Simulation summary

* Sb6S4Se2Te3, two-dimensional crystal: HSE06 calculated width of the largest electronic gap close to EF 1.027 eV, calculated energy gap between occupied and unoccupied states 1.027 eV
* Na2Li2RuO4 (space group C2/m), Mg(Li), 1 out of 6: HSE06 (remark: not the ground state; doubtful) calculated width of the largest electronic gap close to EF 0.699 eV
* Rb4CdBr6 (space group R-3c): HSE06 calculated width of the largest electronic gap close to EF 4.472 eV, calculated energy gap between occupied and unoccupied states 4.472 eV
* MgHg3Te4 (space group I-42m), Cd(Hg) (site 1 of 2), 1 out of 12: HSE06 calculated width of the largest electronic gap close to EF 0.826 eV, calculated energy gap between occupied and unoccupied states 0.826 eV
* Cd4HgZnS6 (space group P3m1): DD-r²SCANH calculated width of the largest electronic gap close to EF 2.085 eV, calculated energy gap between occupied and unoccupied states 2.085 eV
* Ba4SeTe3 (space group Pmmm), S(Te) (site 2 of 2), 1 out of 12: TM calculated width of the largest electronic gap close to EF 1.652 eV, calculated energy gap between occupied and unoccupied states 1.652 eV
* Pb6SeTe5 (space group Pmmm), Cl substituting for Te (site 3 of 3), 1 in 10: HSE06 calculated width of the largest electronic gap close to EF 0.616 eV, calculated energy gap between occupied and unoccupied states 0.000 eV
* CsLiHgTe2 (space group I-4m2), Mn(Li), 1 out of 5: r²SCAN+rVV10 (remark: doubtful: the moment doesn't fit the electron count, so bands are partly filled on this k-mesh) calculated width of the largest electronic gap close to EF 0.839 eV, calculated energy gap between occupied and unoccupied states 0.000 eV
* chalcopyrite cadmium germanium phosphide: PBEsol0 calculated width of the largest electronic gap close to EF 2.216 eV, calculated energy gap between occupied and unoccupied states 2.216 eV [experiment: band gap = 1.8 eV]
* Ge2SnF8, neutral F vacancy (site 1 of 3) in a sheet, 33-atom cell: HSE06 calculated width of the largest electronic gap close to EF 2.107 eV, calculated energy gap between occupied and unoccupied states 1.801 eV, total spin magnetic moment of the cell 1 μB, largest local spin magnetic moment μ_spin 0.218 μB
* alpha-Zn3BPO7, Se(O) (site 1 of 9), 1 out of 28: GAM calculated width of the largest electronic gap close to EF 3.023 eV, calculated energy gap between occupied and unoccupied states 3.023 eV
* CdZn2SSe2 (space group I-4m2), neutral V(Se), 30-atom simulation cell: r²SCAN50 calculated width of the largest electronic gap close to EF 4.561 eV, calculated energy gap between occupied and unoccupied states 4.561 eV
* silver tetracyanoborate (AgBC4N4) (space group P-43m): DD-r²SCANH calculated width of the largest electronic gap close to EF 8.806 eV, calculated energy gap between occupied and unoccupied states 8.806 eV
* Zn2In2S5 (space group R3m), Cd(Zn) (site 1 of 2), 1 out of 8: HSE06+D3(BJ) calculated width of the largest electronic gap close to EF 1.208 eV, calculated energy gap between occupied and unoccupied states 1.208 eV [experiment: undoped Zn2In2S5 (IIIa, R3m): band gap = 2.62 eV (300 K, direct, E perpendicular to c, reflection)]
* Ge2Si (space group P1), Bi(Ge) (site 2 of 8), 1 out of 16: HSE06 calculated width of the largest electronic gap close to EF 0.385 eV, calculated energy gap between occupied and unoccupied states 0.000 eV
* cesium hexachloroplumbate(IV) (Cs2PbCl6) (space group P-3), neutral O(i), 27-atom simulation cell: evGW0@r²SCAN calculated width of the largest electronic gap close to EF 3.365 eV, calculated energy gap between occupied and unoccupied states 2.703 eV
* copper molybdate-III (space group P-1), Li(Mo), 1 out of 4: M06-SX (remark: not the ground state) calculated width of the largest electronic gap close to EF 2.171 eV, calculated energy gap between occupied and unoccupied states 2.171 eV, total spin magnetic moment of the cell 1 μB, largest local spin magnetic moment μ_spin 1.035 μB
* CdZn7O8 (space group P3m1): HSE06 calculated width of the largest electronic gap close to EF 1.699 eV, calculated energy gap between occupied and unoccupied states 1.699 eV
* Cs3RbAg2Bi2 (space group Pm): PBEsol calculated width of the largest electronic gap close to EF 0.844 eV, calculated energy gap between occupied and unoccupied states 0.844 eV
* copper zinc silicon selenide (Cu2ZnSiSe4) (space group Pmn21), Ca(Cu), 1 out of 8: N12 calculated width of the largest electronic gap close to EF 0.514 eV, calculated energy gap between occupied and unoccupied states 0.000 eV [experiment: undoped Cu2ZnSiSe4 (orthorhombic, wurtzite-derived, Pmn21): band gap = 2.2 eV]
* Cs4Cl3Br (space group I4/mmm): r2SCAN calculated width of the largest electronic gap close to EF 5.135 eV, calculated energy gap between occupied and unoccupied states 5.135 eV
* Zr2Ni2GaSb (space group Fdd2): LDA calculated width of the largest electronic gap close to EF 0.582 eV, calculated energy gap between occupied and unoccupied states 0.582 eV
* SrAgBiSe3 (space group P21/m): DD-r²SCANH+SOC calculated width of the largest electronic gap close to EF 1.083 eV, calculated energy gap between occupied and unoccupied states 1.083 eV
* InAl2P2Sb (space group Imm2), Hg(Al) (next to 4 P), 1 out of 10: HSE06 calculated width of the largest electronic gap close to EF 0.889 eV, calculated energy gap between occupied and unoccupied states 0.000 eV